K$_3$O$_8$Ru$_2$ (R$\bar{3}$m)
functional: r²SCAN
remark: the magnetic order is undecided
maximum atomic magnetic moment μ$_{max}$: 0.60 Bohr magnetons
saturation magnetic polarisation J$_s$: 0.16 T
absolute value of the spin polarization at E$_F$: 100 %
energy by which FM order is favored over the best competing order: 3 meV per magnetic atom

Ag3FeOF4 (Pc)
functional: r²SCAN+U
maximum atomic magnetic moment μ$_{max}$: 3.82 Bohr magnetons
saturation magnetic polarisation J$_s$: 0.00 T
energy by which FM order is favored over the best competing order: -205.2 meV per magnetic atom

Pb2FeTaO6 (Amm2)
functional: r²SCAN+U
maximum atomic magnetic moment μ$_{max}$: 3.91 Bohr magnetons
saturation magnetic polarisation J$_s$: 0.00 T
energy by which FM order is favored over the best competing order: -178 meV per magnetic atom
expt.: Pb2FeTaO6 (alloy, R3m): ordered moment 3.08 μB (for Fe, 10 K, neutron powder diffraction)

Co$_2$NbSn (I4/mmm)
functional: r²SCAN
maximum atomic magnetic moment μ$_{max}$: 1.13 Bohr magnetons
saturation magnetic polarisation J$_s$: 0.40 T
expt.: Co2NbSn (Fm-3m): saturation moment per atom 0.172 μB

Mn5Fe2Ir9 (I4/mmm)
functional: r²SCAN
maximum atomic magnetic moment μ$_{max}$: 3.58 Bohr magnetons
saturation magnetic polarisation J$_s$: 0.10 T
absolute value of the spin polarization at E$_F$: 33 %
energy by which FM order is favored over the best competing order: -179 meV per magnetic atom

UMn4B4 (Immm)
functional: r²SCAN
maximum atomic magnetic moment μ$_{max}$: 2.39 Bohr magnetons
saturation magnetic polarisation J$_s$: 0.80 T
absolute value of the spin polarization at E$_F$: 13 %

CrF$_3$ (Pm$\bar{3}$m)
functional: r²SCAN+U
maximum atomic magnetic moment μ$_{max}$: 2.39 Bohr magnetons
saturation magnetic polarisation J$_s$: 0.00 T
energy by which FM order is favored over the best competing order: -60 meV per magnetic atom
expt.: CrF3 (R-3c): ordered moment 3 μB (for Cr, 4.2 K)

B2 CoHf (Pm$\bar{3}$m)
functional: r²SCAN
maximum atomic magnetic moment μ$_{max}$: 1.44 Bohr magnetons
saturation magnetic polarisation J$_s$: 0.35 T
absolute value of the spin polarization at E$_F$: 63 %
energy by which FM order is favored over the best competing order: 104.7 meV per magnetic atom

CrS$_3$Y (Pnma)
functional: r²SCAN+rVV10
maximum atomic magnetic moment μ$_{max}$: 2.68 Bohr magnetons
saturation magnetic polarisation J$_s$: 0.00 T
energy by which FM order is favored over the best competing order: -0.7 meV per magnetic atom

MnScCl6 (C2)
functional: r²SCAN+U
maximum atomic magnetic moment μ$_{max}$: 3.79 Bohr magnetons
saturation magnetic polarisation J$_s$: 0.22 T
energy by which FM order is favored over the best competing order: 0.0 meV per magnetic atom

alpha-FeSO4 (Cmcm)
functional: GGA-PBE
maximum atomic magnetic moment μ$_{max}$: 3.31 Bohr magnetons
saturation magnetic polarisation J$_s$: 0.00 T
energy by which FM order is favored over the best competing order: -17 meV per magnetic atom
expt.: ordered moment 4.1 μB (CrVO4 type, for Fe)

CaF$_5$Ti (C2/c)
functional: r²SCAN+U
remark: the magnetic order is undecided
maximum atomic magnetic moment μ$_{max}$: 0.70 Bohr magnetons
saturation magnetic polarisation J$_s$: 0.11 T
energy by which FM order is favored over the best competing order: 0.0 meV per magnetic atom